Formula  Symmetry  System  Functional  Remark  Result  experiment
tetragonal TaAs (tantalum monoarsenide)  No. 109  +2% [100] uniaxial strain  HISS  -  volume 17.1 Å³/atom  -
cubic RuTiSrBaO6  No. 216  -  AM05  -  calculated band gap 0.00 eV  -
triclinic Al4Mg4CaSrN8  No. 1  +2.25% (001) biaxial strain  HSE06  -  lattice constant a 6.117 Å; lattice constant b 6.128 Å; lattice constant c 6.530 Å; density 3.285 g/cm³; mean distance to the nearest neighbour 2.017 Å; shortest distance from Sr to its first shell of neighbours 2.664 Å  -
C40 titanium disilicide  -  -  PBEsol  -  bulk modulus 155 GPa  TiSi2 (Fddd): bulk modulus = 148.9 GPa (single crystal, Hill average of Nakamura's measured elastic constants)
tetragonal Ni4RhSc5  No. 123  -  SevenNet-l3i5 (machine-learned potential)  without LO-TO splitting  top optical phonon 281 cm-1  -
monoclinic NbMn2S4  No. 12  -  PBEsol+SOC  -  density of states within about 0.2 eV of the Fermi level 0.637 states/eV per atom; largest spin moment on one atom 2.203 μB; largest orbital moment on one atom, in size 0.026 μB  -
Sr3MgFe2O9  P-3m1  -1.5% biaxial strain in the (0001) plane  LAK  -  mean electron mass 0.62 m_e  -
CrFe3PtNi  Pm  -  PBEsol  doubtful  mean distance from the Cr site to its 13 nearest neighbours 2.589 Å  -
TiNbGe2Si2  F222  -  optB88-vdW  -  density of states within about 0.2 eV of the Fermi level 0.343 states/eV per atom  -
Cu2CdSnSe4  Amm2  -  PET-OMat-S (machine-learned potential)  -  volume 25.5 Å³/atom  Cu2CdSnSe4 (I-42m): volume = 24.26 Å³/atom (diffraction)
tetragonal CuFeS2 (copper iron disulfide)  No. 115  -  LDA  doubtful  volume 15.5 Å³/atom  volume = 18.03 Å³/atom (diffraction)
beta-tridymite silicon(IV) oxide  -  sheared by +1.5% between the [11-20] and [0001] axes  PBEsol  doubtful  hole mass (harmonic mean over directions) 1.458 m_e  -
orthorhombic Zn2CaO3  No. 71  -  rigid-ion Morse (force field)  -  bulk modulus 140 GPa  -
monoclinic Pt2Nb2S6TeSe  No. 8  -  GFN1-xTB (tight binding)  -  calculated band gap 0.00 eV  -
trigonal AlRuCo  No. 156  -  PET-OMat-S (machine-learned potential)  -  lowest optical phonon at the zone centre (negative if imaginary) 70.45 cm⁻¹  -
monoclinic Hg3AsCl2Br  No. 6  -  B3LYP  -  calculated band gap 1.30 eV  -